W2Cr3Mo in Amm2 by r2SCAN → volume per atom 13.7 A^3/atom
PtAu in P4/mmm, (3+3) SL by PET-MAD-S 1.6 (machine-learned potential) → volume per atom 16.5 A^3/atom
GaAlB2N4 in Cm, -2.4% (100) biaxial strain by r2SCAN → volume per atom 8.0 A^3/atom
BaCu3O4 in Cmmm by PET-OMat-S (machine-learned potential) → volume per atom 15.5 A^3/atom [measured: volume 14.97 Å³/atom (diffraction)]
ZrSi2CGe2 in Imm2, -3% biaxial strain in the (100) plane by HISS → volume per atom 18.0 A^3/atom
InGa4P5 in I-4 by r2SCAN → volume per atom 21.2 A^3/atom
RbCdP in P63/mmc by vdW-DF → volume per atom 32.5 A^3/atom
α-quartz GeO2 in P3121, +0.8% uniaxial deformation along [1-100] by MACE-MPA-0+D3(BJ) (machine-learned potential) → volume per atom 13.8 A^3/atom [measured: unstrained GeO2 (P3121): volume 13.54 Å³/atom (298 K, diffraction)]
TaWAs2 in Imm2 by PET-OMAD-S (machine-learned potential) → volume per atom 16.5 A^3/atom
Cu3Au-type Pt3In by LDA → volume per atom 15.5 A^3/atom [measured: volume 15.86 Å³/atom (diffraction)]
BeAg2SnTe4 in I-42m by MS0 → volume per atom 29.6 A^3/atom
Nb2PdPt5 in C222 by PBEsol → volume per atom 15.3 A^3/atom
KAgCdSe2 in P2/c by r2SCAN → volume per atom 29.2 A^3/atom
ScPO4 in Cmmm by PET-OMAD-S (machine-learned potential) → volume per atom 9.5 A^3/atom [measured: ScPO4 (I41/amd): volume 10.43 Å³/atom (diffraction)]
Ba2In2O5 in P21/c by MACE-MPA-0+D3(BJ) (machine-learned potential) → volume per atom 23.1 A^3/atom [measured: Ba2In2O5 (Ima2): volume 16.97 Å³/atom (diffraction)]
Rb2CaCl2I2 in I4/mmm, +2% (001) biaxial strain by PBEsol → volume per atom 38.2 A^3/atom
ordered Sn0.5Ge0.5S2 in P-42c by LDA → volume per atom 23.3 A^3/atom
MgBeSi2P4 in I-4 by PBEsol → volume per atom 18.6 A^3/atom
trigonal Se in P3121, -3% (0001) biaxial strain by rev-vdW-DF2 → volume per atom 24.3 A^3/atom [measured: unstrained Se (P3221): volume 27.10 Å³/atom (diffraction)]
Co3Ge2 in R-3m by HSE06 (remark: doubtful: it relaxed to a cell whose proportions differ from the given one's by over 8%) → volume per atom 14.3 A^3/atom
GaAlNP in R3m by PET-OMAD-S (machine-learned potential) → volume per atom 15.2 A^3/atom
In4AlPSb4 in R3m by AM05 → volume per atom 31.9 A^3/atom
LaPO4 in I41/a by vdW-DF-cx → volume per atom 12.3 A^3/atom [measured: LaPO4 (P21/c): volume 12.74 Å³/atom (diffraction)]
TlGaF4 in P4/mmm by HSE06 (remark: doubtful: two programs disagree under PBEsol) → volume per atom 15.9 A^3/atom